DFT results

When LiI (Fm-3m) is measured, the longitudinal speed of sound is 2.846 km/s (isotropic speed), the transverse speed of sound is 1.608 km/s (isotropic speed) and the Debye temperature is 178 K (rocksalt, from elastic constants, low-temperature limit).
Task: estimate the MACE-MPA-0 (machine-learned potential) result for lithium iodide [Fm-3m].
Answer: longitudinal acoustic velocity (polycrystalline average) 2.979 km/s, shear sound speed (polycrystalline) 1.740 km/s and Debye temperature from elastic constants 189.8 K

Task: estimate the GFN1-xTB (tight binding) result for SnSi5Ge6 [Pmm2].
Answer: calculated minimum direct energy gap 0.299 eV

Task: estimate the PBE result for Zr5HfN6 [P-6m2] (ε_biax = -2.4% in the (11-20) plane).
Answer: atomic volume 12 Å³ per atom

Task: estimate the PET-MAD-S 1.6 (machine-learned potential) result for Ta3W2C5 [R-3m].
Answer: atomic volume 11 Å³ per atom

Q: What does PBEsol give for HfZrB2 [Pmc21]?
A: The calculated bandgap energy is 0.0 eV.

Task: estimate the PBEsol result for Nb4Zn3Ga6Si3 [Pmm2].
Answer: density of states N(E) averaged over approximately E_F ± 0.4 eV 0.280 states/eV per atom

Q: What does LDA give for 2H-metallic silver (-1% strain applied along the [0001] axis) (remark: without LO-TO splitting)?
A: The highest-frequency Γ mode without LO–TO splitting is 194 1/cm.

Q: What does PBE give for NaFeMnO4 [Imma] (remark: not the ground state)?
A: The net spin moment is 1.0 μB per atom.

Q: What does PET-OMAD-S+D3(BJ) (machine-learned potential) give for 1T-stannic selenide [P-3m1] (ε_biax = +1.2% in the (0001) plane) (remark: doubtful: it relaxed to a cell whose proportions differ from the given one's by over 8%; without LO-TO splitting)?
A: The highest-frequency Γ mode without LO–TO splitting is 223 1/cm.

Task: estimate the GFN1-xTB (tight binding) result for ordered In0.5Ga0.5N [Cm].
Answer: atomic volume 15 Å³ per atom

Q: What does AM05 give for magnesium monosulfide [Fm-3m] (lattice parameters set to MgSe values) (remark: doubtful)?
A: The harmonic mean of the directional hole effective masses is 0.464 m_0.

Q: What does LDA give for ordered Hf0.5Zr0.5S2 [P2_1/c] (remark: doubtful: it includes the strain energy of another functional's geometry)?
A: The total energy with respect to the P-4m2 structure is -97.18 meV atom⁻¹.

As measured, unstrained BaSe (Fm-3m) has a band gap of 3.6 eV.
Q: What does GW (G0W0@PBE) give for rock-salt BaSe [Fm-3m] (+3.6% uniaxial strain along [111], other dimensions held)?
A: The calculated bandgap energy is 3.1 eV.

Q: What does PBE give for PtRu2 [C2/m] (shear strain of +2.25% between the [001] and [010] directions)?
A: The density of states N(E) averaged over approximately E_F ± 0.2 eV is 0.948 states/eV per atom.

Q: What does r²SCAN give for Ir4InCuO8 [F-43m]?
A: The density of states N(E) averaged over approximately E_F ± 0.4 eV is 0.177 states/eV per atom.

Q: What does PBEsol give for stannite copper manganese tin sulfide (under biaxial strain of +3% in the (110) plane, other dimensions fixed)?
A: The average nearest-neighbour interatomic distance is 2.350 Å, the minimum distance from S to its nearest neighbors is 2.316 Å and the longest S bond length in the first coordination shell is 2.492 Å.